- zinc-blende InP (space group F-43m), -1% uniaxial deformation along [111]: PBEsol lowest optical phonon at the zone centre (negative if imaginary) 296.7 cm⁻¹
- K2MgHfO4 (space group C2/m), +2% uniaxial deformation along [001]: PBE0@PBE calculated smallest direct gap 6.506 eV
- CdSeMoO6, free-standing 2D crystal, in-plane strain: +3%, biaxial: rSCAN calculated band gap 3.56 eV
- Ni6GeSi2 (space group P-62m): MACE-MPA-0 (machine-learned potential) (remark: without LO-TO splitting) highest zone-center phonon 371 cm-1
- WPtS2Se2 (space group C2/m), at 3 GPa: LDA density of states within about 0.2 eV of the Fermi level 0.456 states/eV per atom
- HfNbN2 (space group P-6m2): r2SCAN+rVV10 (remark: doubtful: it includes the strain energy of another functional's geometry) formation energy -1.49 eV/atom
- CuGaTi2O6 (space group R3), +1.6% uniaxial strain along [1-100]: PBE volume 10.5 Å³/atom
- ordered GaP0.5As0.5 (space group F-43m): revPBE+D3 volume 22.1 Å³/atom
- ordered Ge0.5Si0.5O2 (space group Cmmm), +3% uniaxial deformation along [100]: r²SCAN hole mass (harmonic mean over directions) 1.323 m_e, energy relative to the unstrained cell 10.96 meV/atom, uniaxial stress, positive in tension 13.80 GPa
- AlSi2Se6 (space group C222): PBEsol density of states within about 0.2 eV of the Fermi level 0.670 states/eV per atom
- TiTaMo (space group Imma): PET-OMat-S (machine-learned potential) bulk modulus 197 GPa
- KCu2TaSe4 (space group Ama2): PET-MAD-S 1.6 (machine-learned potential) volume 26.2 Å³/atom [experimental value: volume = 25.52 Å³/atom (diffraction)]
- ordered Zr0.5Ti0.5N (space group C2/m), R-3m site ordering: PET-OMat-S (machine-learned potential) volume 10.9 Å³/atom
- IrPtNi2Si4 (space group Pm), +2% equibiaxial strain in (100): PBE density of states within about 0.2 eV of the Fermi level 0.315 states/eV per atom, energy relative to the unstrained cell 9.206 meV/atom, mean in-plane stress, positive in tension 5.149 GPa
- moissanite-6H (SiC), +0.5% equibiaxial strain in (0001): HSE06@PBE calculated band gap 2.97 eV [experimental value: unstrained SiC (6H, P63mc): band gap = 3.0 eV (298 K)]
- NiBr2, free-standing 2D crystal, -1% in-plane uniaxial strain perpendicular to the shortest lattice vector: PET-OMat-S (machine-learned potential) energy relative to the unstrained cell 0.498 meV/atom, uniaxial stress, positive in tension -0.416 N/m
- BaZnSbF (space group P4/nmm), constrained to the BaZnAsF lattice: PBEsol+D3(BJ) calculated band gap 0.00 eV
- Sr3ZrSn2O9 (space group Cmmm), +1% equibiaxial strain in (010): SCAN electron effective mass 0.33 m_e
- perovskite-type RbNbO3 (space group Amm2): PBE formation energy -2.47 eV/atom
- Cs2ZnBr4 (space group Pnma): r²SCAN longest distance from Zn to its first shell of neighbours 2.416 Å
- Li2FeNi3O8 (space group R-3m), +2.25% equibiaxial strain in (0001): LDA magnetic moment 0.01 μB/atom
- CoNiGe2 (space group Pmn21), +2% biaxial strain in the (001) plane: r²SCAN calculated band gap 0.00 eV
- RbSn2AsBr2 (space group P-6m2): rev-vdW-DF2 volume 33.3 Å³/atom
- LiMgPdSn-type RuFeCoSi: PBEsol magnetic moment 1.11 μB/atom [experimental value: saturation moment per atom = 1.2 μB (5 K, isothermal magnetisation)]